At the DFT-PBEsol level, Nb2MoVO8 [Cmm2] (remark: not the ground state) shows a magnetic moment per atom of 0.20 μB per atom.

According to SevenNet-l3i5 (machine-learned potential), the sodium antimonide Na3Sb [Pmm2] (+0.8% uniaxial strain along [010]) has a strain energy per atom of 0.178 meV/atom and a uniaxial stress (+ tensile, − compressive) of 0.257 GPa.

According to DFT-PBE, rhombohedral Bi [R-3m] has a volume of 36.8 A^3/atom. When Bi (R-3m) is measured, the volume is 35.38 Å³/atom (diffraction).

At the GFN1-xTB (tight binding) level, the hafnium titanium nitride HfTi5N6 [C2/m] (+0.8% uniaxial strain along [100]) shows a volume of 9.3 A^3/atom.

According to DFT-PBEsol, ZrCoBi intermetallic [F-43m] (+1.5% uniaxial strain along [110], other dimensions held) has a mean nearest-neighbor separation of 2.659 Å, a shortest Bi–neighbor distance in the first coordination shell of 2.665 Å and a distance from Bi to its farthest first-shell neighbor of 2.680 Å.

At the DFT-r2SCAN level, a sheet of WMoSe4 shows an electron affinity χ of 5.27 eV.

At the DFT-PBE level, the hafnium titanium silicide HfTi2Si2 [I4/mmm] (-2.4% biaxial strain in the (110) plane) shows a unit cell dimension a of 3.787 Å, a c-axis length of 11.23 Å, a crystal density of 6.822 g/cc, a mean nearest-neighbor separation of 2.484 Å, a shortest Ti–neighbor distance in the first coordination shell of 2.532 Å and a distance from Ti to its farthest first-shell neighbor of 2.736 Å.

At the GFN1-xTB (tight binding) level, In6P2NAs3 [P31m] shows an elastic stiffness constant C44 of 12.55 GPa, a Voigt-Reuss-Hill Poisson ratio ν_VRH of 0.361, an empirical-model Hv of 2.709 GPa, a vL (polycrystal) of 3.900 km s⁻¹, a vt (polycrystal) of 1.817 km s⁻¹ and a θD from elastic constants of 207.8 K.

At the DFT-PBE level, an atomically thin sheet of SnSSe (remark: doubtful) shows an electron affinity χ of 5.55 eV.

At the PBE+D3(BJ) level, 2H-WSe2 [P63/mmc] shows an ε(0) of 13.3. Experimentally, it has a static permittivity of 9 (along c).

At the DFT-PBEsol level, AlGaNP [P3m1] (-1% uniaxial strain along [11-20]) shows a strain energy per atom of 0.672 meV/atom and a uniaxial stress (+ tensile, − compressive) of -1.250 GPa.

At the PBE+D3(BJ) level, ordered In0.75Ga0.25Se [Cm] shows an E_f of -0.48 eV atom⁻¹.

According to HSE06@PBE, CsKTeCl6 [F-43m] (-1% uniaxial strain along [110]) has a calculated direct gap Eg,dir of 3.650 eV.

At the MACE-MPA-0+D3(BJ) (machine-learned potential) level, cinnabar-type CdTe [P3221] (on the lattice of HgTe) shows an elastic stiffness constant C44 of 19.08 GPa, a Voigt-Reuss-Hill Poisson ratio ν_VRH of 0.339, a vL (polycrystal) of 3.296 km s⁻¹, a vt (polycrystal) of 1.625 km s⁻¹ and a θD from elastic constants of 173.3 K. When unstrained CdTe (F-43m) is measured, the Poisson's ratio is 0.4 and the longitudinal speed of sound is 3.08 km/s. When unstrained CdTe (cubic, F-43m) is measured, the Debye temperature is 162 K (300 K). When unstrained CdTe (zincblende, F-43m) is measured, the transverse speed of sound is 1.7 km/s (300 K).

At the DFT (LDA) level, α-Sn shows a density of electronic states g(E) within roughly 0.2 eV on either side of the Fermi level of 0.077 states/eV per atom.

At the DFT-r2SCAN level, FeIn2S4 [Fd-3m] (spins ferromagnetic) shows a calculated bandgap of 0.00 eV. Experimentally, FeIn2S4 (alloy, Fd-3m) has a band gap of 1.46 eV (20 K, optical transmission).